Mn4N in Pm-3m, +1.6% uniaxial strain along [111] / PBEsol (remark: doubtful) / volume 10.1 Å³ per atom; vs measured: unstrained Mn4N (Pm-3m): volume 11.57 Å³/atom (diffraction)
lutetium sesquiselenide in R-3m, No. 166, on the lattice of Lu2S3 / r2SCAN+D3(BJ) / electron effective mass 0.34 electron masses
half-Heusler TiNiGe in F-43m, No. 216 / r²SCAN / electron effective mass 0.94 electron masses
Cs2MgSnSe4 in I-42m, No. 121 / r²SCAN (remark: without LO-TO splitting) / highest zone-center phonon 283 cm⁻¹
Ta2Co2AlBi in I-42d, No. 122 / PBEsol / calculated band gap 0.94 eV
CuAgSi4Sb6 in Cm, No. 8 / r²SCAN / calculated band gap 0.00 eV
Ir3Co4Ag in Cm / PBEsol+DMFT / calculated band gap 0.00 eV
CoPtSi4 in P4/mmm, No. 123 / PBEsol / formation energy -0.56 eV per atom
Sc4Sb2PSe in P4/mmm, on the lattice of Sc4As2PSe / PET-OMat-S (machine-learned potential) / shear modulus (Hill average) 52.90 GPa / Young's modulus (Hill average) 137.8 GPa / elastic constant C11 283.8 GPa / elastic constant C12 31.92 GPa / elastic constant C13 32.51 GPa / elastic constant C33 286.7 GPa
Ga3B2As4Sb in Cm, No. 8 / PET-MAD-S 1.6 (machine-learned potential) / lowest optical phonon at the zone centre (negative if imaginary) 74.29 cm⁻¹
VCo2Pt in P4/mmm / r2SCAN-L (remark: doubtful) / density of states within about 0.2 eV of the Fermi level 0.613 states/eV per atom / mean Fermi velocity 2.668 10⁵ m/s / spin polarisation near the Fermi level -80.00 % / largest spin moment on one atom 1.035 μB
ordered CuIn0.5Al0.5O2 in P2/m, No. 10, at 4.5 GPa / PBEsol+D3(BJ) / electron effective mass 0.57 electron masses
zinc fluorogermanate in P-31c, No. 163 / PBEsol / bulk modulus 42 GPa
TiCoBi in F-43m, No. 216 / PET-OMat-S (machine-learned potential) / formation energy -0.29 eV per atom
B8 aluminium arsenide / GFN1-xTB (tight binding) (remark: doubtful: it relaxed to a cell whose proportions differ from the given one's by over 8%) / volume 16.8 Å³ per atom; vs measured: AlAs (F-43m): volume 22.67 Å³/atom (diffraction)
ordered Hf0.2Zr0.8Zn in P4/mmm, No. 123 / r²SCAN / density of states within about 0.2 eV of the Fermi level 0.250 states/eV per atom
Ti3Nb3Pb2 in R32, No. 155, on the lattice of Ti3Nb3Pt2 / LDA / density of states within about 0.2 eV of the Fermi level 1.458 states/eV per atom
TaNbCo3Al3 in P4mm, No. 99, -1% biaxial strain in the (001) plane / MACE-MPA-0 (machine-learned potential) / energy relative to the unstrained cell 1.454 meV/atom / mean in-plane stress, positive in tension -1.738 GPa
HgInTeI in P3m1, No. 156, -1.6% biaxial strain in the (0001) plane / optB88-vdW / calculated smallest direct gap 0.884 eV
double perovskite LiLa2RuO6 / TASK / largest spin moment on one atom 2.089 μB; vs measured: ordered moment 2.2 μB (powder, for Ru, neutron diffraction)
Zr5NbC5 in C2/m, No. 12 / PET-OMAD-S (machine-learned potential) / formation energy -0.85 eV per atom
Ta2GaCl6 in C2/m, No. 12, -0.5% biaxial strain in the (001) plane / r2SCAN+rVV10 / longest distance from Cl to its first shell of neighbours 2.546 Å / strain normal to the (001) plane 0.211 %
Fe3B2 in P4/mbm, No. 127 / LDA (remark: doubtful: it includes the strain energy of another functional's geometry) / formation energy -0.36 eV per atom
Ag2ScGaS4 in I-42m / PBEsol / elastic constant C33 75.27 GPa / elastic constant C44 14.19 GPa / Poisson's ratio (Hill average) 0.426 / longitudinal speed of sound in a polycrystal 4.417 km/s / transverse speed of sound in a polycrystal 1.585 km/s / elastic Debye temperature 191.1 K
Sn5CdSe6 in C2/m, No. 12 / PBEsol / formation energy -0.44 eV per atom
Ag3Sb2 in Ibam / r²SCAN / calculated band gap 0.00 eV
C6N6O3 in P21, No. 4 / DD-r2SCANH / calculated band gap 5.22 eV
antiperovskite Ti3AlN, +3.6% uniaxial strain along [001], other dimensions held / PBEsol+DMFT / largest lasting moment of a d shell in the paramagnet 0.219 μB / largest instantaneous moment of a d shell 1.621 μB / mass enhancement of the quasiparticles 1.280
Mo2RhCo5 in Amm2 / r²SCAN / volume 11.9 Å³ per atom
Hf4TiAl3 in Fmmm, No. 69, +4.5% biaxial strain in the (001) plane / HSE06 / calculated band gap 0.00 eV
Ba4Ta2O9 in P63/m, +2.4% uniaxial strain along [1-100] / PBEsol / volume 17.6 Å³ per atom; vs measured: unstrained Ba4Ta2O9 (P63/m): volume 17.83 Å³/atom (diffraction)
TaNbO5 in Pm, No. 6, at 10 GPa / HSE06@PBE / calculated band gap 4.48 eV